Calculated properties

According to PET-OMat-S (machine-learned potential), tetragonal lithium indium telluride (P-4m2) has a volume of 34 Å³ per atom.
At the MACE-MPA-0+D3(BJ) (machine-learned potential) level, zinc-blende indium nitride shows a volume of 16 Å³ per atom. As measured, InN (P63mc) has a volume of 15.39 Å³/atom (diffraction).
At the PET-OMAD-S (machine-learned potential) level, CdZn3S2Te2 (Cmm2) (+0.5% uniaxial strain along [001]) shows a volume of 25 Å³ per atom.
At the GGA-PBE level, trigonal NiAu2ScO4 (P-3m1) (remark: not the ground state) shows a volume of 13 Å³ per atom.
According to r²SCAN, orthorhombic Sn2Sr3O7 (Cmcm) has a volume of 14 Å³ per atom. Experimentally, Sn2Sr3O7 (Cmcm) has a volume of 14.12 Å³/atom (diffraction).
At the GGA-PBEsol level, ZrNi6Ge3Si3 (P-6m2) shows a volume of 13 Å³ per atom.
At the PET-OMAD-S (machine-learned potential) level, orthorhombic Mg5Pt5Sr2 (Amm2) shows a volume of 20 Å³ per atom.
At the GGA-PBEsol level, hexagonal Sr2BaCl6 (P-6) (-4.5% (0001) biaxial strain) shows a volume of 24 Å³ per atom.
At the PBE+U level, TbVO4 (I41/amd) shows a volume of 14 Å³ per atom. Experimentally, TbVO4 (I41/amd) has a volume of 13.58 Å³/atom (diffraction).
At the MACE-MPA-0 (machine-learned potential) level, monoclinic ordered AgIn0.5Ga0.5O2 (C2/m) shows a volume of 14 Å³ per atom.
According to GGA-PBE, tetragonal PbSi2Ge3 (I-4m2) (Imm2 atomic arrangement) has a volume of 25 Å³ per atom.
At the SevenNet-0 (machine-learned potential) level, hexagonal Ag3Ca3SbPAs (P-6) (+1% (0001) biaxial strain) shows a volume of 23 Å³ per atom.